formula  symmetry  system  method  remark  result  lab value
AsClFe$_2$  P4mm, tetragonal  -  PBEsol  -  density of states within about 0.4 eV of the Fermi level 0.523 states/eV per atom; spin polarisation near the Fermi level 6.45 %; largest spin moment on one atom 2.247 μB  -
(110)-oriented chalcopyrite silver gallium sulfide surface  I$\bar{4}$2d, tetragonal  4.0 Å thick  LDA  -  electron affinity 4.04 eV  -
GeHf5N8  Pm  C substituting for N (site 4 of 8), 12.5% C  PBEsol  -  net spin moment of the cell 1 μB; largest spin moment on one atom 0.359 μB  -
AlB$_2$P$_3$  P3m1, trigonal  Pb-on-Al substitution ($\mathrm{Pb_{Al}}$), 1 of 4 replaced  PBE  doubtful  net spin moment of the cell 0.325 μB; largest spin moment on one atom 0.037 μB  -
B20 ruthenium monosilicide  -  Sb-on-Si substitution ($\mathrm{Sb_{Si}}$), 1 of 16 replaced  PBE  -  substitution energy 2.30 eV  -
Au$_2$In$_3$Ni$_2$Sn$_3$  P3m1, trigonal  -  MACE-MPA-0 (machine-learned potential)  -  shear modulus (Hill average) 24.34 GPa; Young's modulus (Hill average) 65.46 GPa; elastic constant C11 96.56 GPa; elastic constant C12 57.06 GPa; elastic constant C13 52.93 GPa; elastic constant C33 113.7 GPa  -
manganese selenide  R$\bar{3}$m, rhombohedral  neutral Mn vacancy ($\mathrm{V_{Mn}}$), 28-atom supercell  PBEsol  -  mean outward shift of the defect site's first shell of neighbours 0.065 Å; largest shift of a host atom 0.121 Å  -
ordered W$_{0.5}$Mo$_{0.5}$Se$_{1.5}$Te$_{0.5}$  Pmn2$_1$, orthorhombic  -  rev-vdW-DF2  doubtful: it includes the strain energy of another functional's geometry  energy of formation -0.48 eV per atom  -
(110)-oriented AuGeSc surface  F$\bar{4}$3m, cubic  6.7 Å thick  PBE  -  mean distance to the nearest neighbour 2.710 Å; distance between the film's outermost nuclei 5.380 Å; shortest distance between two atoms 2.594 Å  -
Al3AsSb2  Cm  neutral Al-on-Sb antisite, under -1% of biaxial strain in the (001) plane, 30-atom cell  HSE06  doubtful  net spin moment of the cell 0.000 μB  -
aluminum chloride  -  Si-on-Al substitution ($\mathrm{Si_{Al}}$) in a sheet, 1 of 8 replaced  LDA  -  ionization potential 5.46 eV  -
trigonal tellurium  P3$_1$21, trigonal  -  HSE06  -  calculated smallest direct gap 0.626 eV  band gap = 0.33 eV
strontianite (strontium carbonate)  -  (010)-oriented surface, 10.3 Å thick  LDA  -  calculated band gap 3.74 eV  -
ordered YTa$_{0.5}$Nb$_{0.5}$O$_4$  P1, triclinic  N-on-O substitution ($\mathrm{N_{O}}$) (site 3 of 8), 1 of 16 replaced  PBEsol  -  net spin moment of the cell 1 μB; largest spin moment on one atom 0.467 μB  -
ordered W$_{0.5}$Mo$_{0.5}$Se$_{0.5}$Te$_{1.5}$  P3m1, trigonal  -  rev-vdW-DF2  -  lattice constant a 3.474 Å; lattice constant c 13.86 Å  -
calcium monosilicide  -  slab model of the (100) surface, approximately 11 Å thick, with Ba on the outermost Ca sites  PBEsol  -  work function 2.75 eV  -